At the PET-OMat-S (machine-learned potential) level, strontium trisulfide (P-421m, No. 113) shows a G_H of 20.18 GPa, an isotropic Young's modulus in the Voigt–Reuss–Hill (VRH) scheme of 51.71 GPa, a C11 of 64.09 GPa, a C12 of 43.97 GPa, a C13 of 18.46 GPa and a C33 of 67.36 GPa. At the DD-RSH-CAM level, chalcopyrite zinc silicon diarsenide (at p = 2 GPa) shows a calculated minimum vertical band gap of 1.739 eV. Measurements on ZnSiAs2 (I-42d) at ambient pressure find a smallest direct gap of 2.13 eV (300 K, A transition, electroreflectance). According to PET-OMAD-S (machine-learned potential), intermetallic SrSn5 (P6/mmm, No. 191) has a C44 of 14.83 GPa, a ν_H of 0.336, a polycrystalline P-wave velocity of 3.019 km/s, a transverse wave speed c_T in a polycrystalline solid of 1.501 km/s and a θ_D^el of 165.9 K. According to r2SCAN, strontium gold silicide (SrAuSi) (P63/mmc, No. 194) has a calculated band-gap energy of 0.00 eV. According to PBEsol, MnK2Cl4Br2 (I4/mmm, No. 139) has a magnetic moment of 0.33 μB/atom. According to PET-MAD-S 1.6 (machine-learned potential), monoclinic tungstic oxide (P21/c, No. 14) has an atomic volume of 13.5 Å³ per atom. As measured, WO3 (P21/c) has a volume of 13.22 Å³/atom (diffraction). At the PBEsol level, Heusler ZrPd2Al (Fm-3m) (+1% biaxial strain in the (001) plane) shows an atomic volume of 16.3 Å³ per atom. According to PBEsol, Pt2NiAl3 (R3m) (+0.5% biaxial strain in the (11-20) plane) (remark: without LO-TO splitting) has an ω_max(Γ) of 325 cm⁻¹. According to HSE06, CuAu-I-type PdMn (biaxial ε_∥ = -0.5%, (001) plane) has a density of states within about 0.4 eV of the Fermi energy of 0.239 states/eV per atom, a frequency of the highest optical mode at Γ in the computed cell of 211.2 cm⁻¹, a maximum site-projected spin moment of 4.512 Bohr magnetons, a strain energy of 0.387 meV per atom and an average in-plane stress (tensile positive) of -0.704 GPa. In experiments on unstrained PdMn (CuAuI type, P4/mmm), the ordered moment is 4.4 μB (for Mn, 298 K, neutron diffraction). According to r2SCAN, scandium titanium ruthenium silicide (Sc2TiRu3Si3) (Amm2, No. 38) has an a-axis length of 3.381 Å, a b of 11.68 Å, a c lattice constant of 6.794 Å, a density of 6.501 g/cm3 and a mean nearest-neighbour distance of 2.514 Å. At the BEEF-vdW level, potassium silver selenide (KAgSe) (P63/mmc, No. 194) shows a formation energy per atom of -0.73 eV per atom. According to PBEsol, ordered Cu3Se1.5S0.5 (R3, No. 146) has a formation energy per atom of -0.12 eV per atom. At the PBEsol level, ZrPd (P4/nmm) shows a formation energy per atom of -0.61 eV per atom. As measured, ZrPd (Cm) has a formation enthalpy of -122.6 kJ/mol (high-temperature mixing calorimetry at 1400 K). According to PBEsol, rubidium silver zinc selenide (RbAgZnSe2) (Cmme, No. 67) has a formation energy per atom of -0.67 eV per atom. At the optB86b-vdW level, ordered In0.75Ga0.25P0.75As0.25 (Amm2, No. 38) shows an atomic volume of 25.2 Å³ per atom. According to r2SCAN, CrSe2 (R-3m) has a magnetic moment of 0.76 μB/atom. At the HSE06 level, MgBaS2O8 (R-3, No. 148) (ε_biax = +2.4% in the (10-10) plane, all other strains zero) shows a calculated minimum vertical band gap of 7.920 eV. According to r2SCAN, Ag2CuCoSr4N2 (I4/mmm, No. 139) has a density of states within about 0.2 eV of the Fermi energy of 0.388 states/eV per atom, a spin polarization near the Fermi level of -18.01 % and a maximum site-projected spin moment of 1.614 Bohr magnetons. At the PBEsol level, SrTaNO2 (P4mm) shows a formation energy per atom of -2.47 eV per atom. According to BEEF-vdW, Zr2ZnIn (I4/mmm) has an atomic volume of 20.7 Å³ per atom. At the HSE06 level, dinickel orthosilicate (Fd-3m, No. 227) (biaxial ε_∥ = -0.8%, (110) plane) shows a maximum site-projected spin moment of 1.740 Bohr magnetons, a strain energy of 1.488 meV per atom and an average in-plane stress (tensile positive) of -3.223 GPa. In experiments on unstrained Ni2SiO4 (Pnma), the ordered moment is 2.03 μB (for Ni, 2 K, neutron powder diffraction). At the r2SCAN level, strontium calcium sulfide (SrCa2S3) (P-3m1, No. 164) shows a formation energy per atom of -2.47 eV per atom. At the HSE06+D3 level, VSeBr (P21/m, No. 11) (at p = 2 GPa) shows a magnetic moment of 0.67 μB/atom. At the r2SCAN+D3(BJ)-ATM level, Sc2Pd2PBiO2 (P4mm, No. 99) shows a density of states within about 0.2 eV of the Fermi energy of 0.559 states/eV per atom. According to PBEsol+DMFT, tantalum niobium tungsten phosphide (TaNb2WP4) (Pmm2, No. 25) has a maximum PM-phase persistent d-shell moment of 0.077 Bohr magnetons, a maximum short-time (τ = 0) d-shell moment of 1.713 Bohr magnetons and a quasiparticle mass enhancement of 1.036. According to r2SCAN, magnesium beryllium carbide (MgBeC4) (Cmmm, No. 65) has an electron band mass of 0.41 m₀. At the rVV10 level, PbTiS2Se2 (P3m1) (on the lattice of SnTiS2Se2) (remark: without LO-TO splitting) shows an ω_max(Γ) of 296 cm⁻¹. At the PBEsol level, La2YFe3Si6 (C2/m) shows an atomic volume of 17.1 Å³ per atom. According to BEEF-vdW, SrCdSi (P63/mmc) (on the lattice of SrZnSi) has a calculated band-gap energy of 0.00 eV. At the WC level, Rh3AuAl4 (P4/mmm) shows a density of states within about 0.2 eV of the Fermi energy of 0.269 states/eV per atom. At the PBEsol+D3(BJ) level, ordered MgSi0.5Ge0.5P0.5Sb1.5 (P1, No. 1) shows a formation energy per atom of -0.03 eV per atom. At the GFN1-xTB (tight binding) level, zinc-blende gallium mononitride (F-43m, No. 216) shows an atomic volume of 12.9 Å³ per atom. Measurements on GaN (P63mc) find a volume of 11.52 Å³/atom (diffraction).